DFT results

Crystal	Symmetry	Case	lab value	Method	Remark	Result
Ni3AgCu2Bi2	Pmm2, #25	-2.4% strain along [010], no Poisson relaxation	-	DFT-PBE	-	mean nearest-neighbor separation 2.618 Å; distance from copper to the closest atom in its first coordination shell 2.514 Å; longest Cu bond length in the first coordination shell 2.902 Å
β-nickel monoaluminide	-	+1% [110] uniaxial strain	unstrained NiAl (Pm-3m): volume 11.96 Å³/atom (diffraction)	DFT-PBEsol	-	volume per atom 12 A^3/atom
BaSrNi3F10	C2/m	-	-	PBE+U	-	computed k-mesh bandgap (can be wider than the actual bandgap, values under 0.1 eV given as 0) 5.56 eV
silica	P6_322, #182	+1.5% (11-20) biaxial strain	unstrained SiO2 (quartz, P3121): band gap 9.0 eV (approximate)	HSE06@PBE	-	computed energy gap 7.2 eV
KYSn2O6	Amm2	started as Amm2	-	DFT-r2SCAN	-	a-axis length 8.098 Å; lattice constant b 5.674 Å; c-axis lattice parameter 5.768 Å; density 5.782 g/cm³; mean nearest-neighbor separation 2.132 Å; shortest interatomic distance involving Sn 2.006 Å
AlB5N5P	P3m1, #156	-	-	rVV10	-	near-Fermi-level density of states (DOS, window half-width ≈ 0.4 eV) 0.160 states/eV per atom
Al2CS	R3m	-1% uniaxial strain along [11-20]	-	DFT-PBE	-	volume per atom 16 A^3/atom
Ga2AlP3	Imm2, #44	+4.5% [001]/[100] shear strain	-	DFT-PBEsol	doubtful: it includes the strain energy of another functional's geometry	energy relative to the unstrained structure 7.998 meV per atom